compound & space group & system & theory & remark & highest Γ-point phonon frequency [cm^-1] & experiment \\
\hline
CaSnSb2O8 & Cmmm & - & r2SCAN meta-GGA & without LO-TO splitting & 772 & - \\
KRbNa2S2 & P4mm, #99 & - & PET-OMAD-S+D3(BJ) (machine-learned potential) & without LO-TO splitting & 246 & - \\
MnCo2 & Fd-3m, #227 & - & GGA-PBEsol & without LO-TO splitting & 440 & - \\
Ti3Mo & Immm, #71 & - & DFT-LDA & without LO-TO splitting & 250 & - \\
ScZrTi2Bi2 & I4mm & - & HSE06 hybrid DFT & without LO-TO splitting & 278 & - \\
IrRhZnGa & F-43m, #216 & (110) plane strained biaxially by +1.5% & GGA-PBEsol & without LO-TO splitting & 224 & - \\
V3Zn & P4/mmm & - & HSE06 hybrid DFT & without LO-TO splitting & 301 & - \\
Sc2ZnSiO6 & R3, #146 & - & rigid-ion Morse (force field) & without LO-TO splitting & 823 & - \\
Mg2La3In & P4/mmm, #123 & - & SevenNet-0 (machine-learned potential) & without LO-TO splitting & 149 & - \\
α-Sr2VO4 & I4/mmm, #139 & (001) plane strained biaxially by +3% & PET-OMat-S (machine-learned potential) & without LO-TO splitting & 609 & unstrained Sr2VO4 (I4/mmm): highest zone-centre phonon = 605 cm⁻¹ (polycrystal, 280 K, Lorentz fit to infrared reflectivity) \\
Ga4Al2N3As3 & P-4m2, #115 & - & PET-OMat-S (machine-learned potential) & without LO-TO splitting & 503 & - \\
AlB2-type vanadium diboride & P6/mmm, #191 & - & r2SCAN meta-GGA & without LO-TO splitting & 935 & - \\
MgHg5Se4Te2 & P3m1, #156 & - & PET-MAD-S 1.6 (machine-learned potential) & without LO-TO splitting & 258 & - \\
rhombohedral Al4C3 & R-3m & - & r2SCAN meta-GGA & without LO-TO splitting & 884 & highest zone-centre phonon = 864 cm⁻¹ (the highest of six Raman-active modes, at room temperature, by Raman spectroscopy, on a powder) \\
Mg3Sc4Ti & P4/mmm & - & GGA-PBEsol & without LO-TO splitting & 263 & - \\
In2NP & P3m1, #156 & +1.5% biaxial strain parallel to (0001), zero out-of-plane strain & GGA-PBEsol & without LO-TO splitting & 514 & - \\
AgMn2InTe4 & I-42m, #121 & (001) plane strained biaxially by +1.5% & HSE06 hybrid DFT & without LO-TO splitting & 182 & - \\
BaPbSO6 & P312 & - & vdW-DF2 & without LO-TO splitting & 623 & - \\
NaLi2S9 & Imm2 & - & MACE-MPA-0 (machine-learned potential) & doubtful: it relaxed to a cell whose proportions differ from the given one's by over 8%; without LO-TO splitting & 479 & - \\
PbTe3 & P4/mmm, #123 & cell parameters taken from SnTe3 & GGA-PBEsol & without LO-TO splitting & 145 & - \\
BiRhCl6 & C2, #5 & cell parameters taken from BiRhBr6 & PET-MAD-S 1.6+D3(BJ) (machine-learned potential) & without LO-TO splitting & 307 & - \\
Sc3Zr & P4/mmm & - & GGA-PBEsol & without LO-TO splitting & 190 & - \\
Ga2Se2Te & I4_1md, #109 & (110) plane strained biaxially by -3% & PET-MAD-S 1.6 (machine-learned potential) & without LO-TO splitting & 290 & - \\
B2 cobalt monoaluminide & - & under +3.6% shear between [110] and [001] & DFT-LDA & without LO-TO splitting & 380 & - \\